Calculated properties

Within LDA, a neutral P-on-Al antisite (site 2 of 3) in Al3NP2 (space group P-4m2) (48-atom cell, from the pure elements) (remark: doubtful: it includes the strain energy of another functional's geometry) is found to have an energy of formation of 2.33 eV.
When CdSe0.8Te0.2 (alloy, P63mc) is measured, the band gap is 1.56 eV (film, optical absorption). Within HSE03, a (100)-oriented surface of Cd$_{5}$Se$_{4}$Te (space group I$\bar{4}$, #82) (d$_{slab}$ = 9.7 Å) is found to have a theoretical min. direct gap of 1.651 eV.
Within r²SCAN, the (110) surface of Fe2IrAl3 (space group P4/mmm) (8.2 Å film) is found to have a density of states N(E) averaged over approximately E$_{F}$ ± 0.2 eV of 0.729 states/eV per atom, a degree of spin polarisation around E$_{F}$ of -37.20 % and a maximum atom-resolved spin moment of 2.528 μB.
A substitutional antimony atom (14-fold site) in A15 Cr (substituted fraction x = 1/32) was studied in HSE, where its density of states N(E) averaged over approximately E$_{F}$ ± 0.4 eV equals 0.458 states/eV per atom.
In$_{3}$AlN$_{3}$P (space group P3m1, #156) was studied in LDA, where its density of states N(E) averaged over approximately E$_{F}$ ± 0.4 eV equals 0.089 states/eV per atom.
Ba$_{2}$VSe$_{4}$ (space group P2$_{1}$/m, #11) was studied in HSE, where its maximum atom-resolved spin moment equals 1.096 μB.
Yttrium at the gadolinium position in GdPdCd (space group P$\bar{6}$2m, #189) (with 16.7% yttrium) was studied in PBEsol+U, where its density of states N(E) averaged over approximately E$_{F}$ ± 0.4 eV equals 0.657 states/eV per atom, its degree of spin polarisation around E$_{F}$ equals 8.08 %, its total magnetization of the cell equals 37.07 μB and its maximum atom-resolved spin moment equals 6.970 μB.
Hf$_{2}$ZrSn$_{2}$S$_{10}$ (space group Cm, #8) was studied in r²SCAN+D3(BJ), where its ΔE$_{f}$ equals -1.33 eV/atom.